Calculated properties

PBE+D3(BJ) run on Sn (Fd-3m, cubic), under 8 GPa finished: K0 = 76 GPa; vs experiment: Sn (diamond cubic (alpha), Fd-3m) at ambient pressure: bulk modulus = 43 GPa
DFT-PBEsol run on SiGe (R-3m, rhombohedral) finished: K0 = 81 GPa
MACE-MPA-0 (machine-learned potential) run on Y4AlN5 (R-3m) finished: K0 = 167 GPa
PET-OMAD-S (machine-learned potential) run on TaMo₅ (P2/m, monoclinic) finished: K0 = 246 GPa
DFT-PBE run on TlLuTe₂ (R-3m, rhombohedral) finished: K0 = 32 GPa
MACE-MPA-0 (machine-learned potential) run on CdZn₃Se₂Te₂ (Pm, monoclinic) finished: K0 = 45 GPa
SevenNet-l3i5 (machine-learned potential) run on BeCu₃O₄ (P3m1, trigonal) finished: K0 = 152 GPa
DFT-PBE run on GaN finished: K0 = 172 GPa; vs experiment: bulk modulus = 210 GPa (wurtzite, Brillouin scattering)
rigid-ion Morse (force field) run on CaZn₃O₄ (Amm2, orthorhombic) finished: K0 = 110 GPa
rev-vdW-DF2 run on Cu3Au-type TiZn₃ finished: K0 = 104 GPa
MACE-MPA-0 (machine-learned potential) run on Ni5CuAl6 (Cmmm) finished: K0 = 165 GPa
DFT-PBEsol run on Ba₃O₂Se (P-3m1, trigonal) finished: K0 = 59 GPa
RPBE run on omeiite (OsAs₂) (Pnnm, orthorhombic) finished: K0 = 149 GPa
PET-OMat-S (machine-learned potential) run on CoFePt₂Ni₄ (Pmmm, orthorhombic) finished: K0 = 162 GPa
PET-MAD-S 1.6 (machine-learned potential) run on Li₂BiNbO₆ (R3, rhombohedral) finished: K0 = 123 GPa
DFT (r2SCAN) run on In₂GaSb₂As (Imm2, orthorhombic) finished: K0 = 50 GPa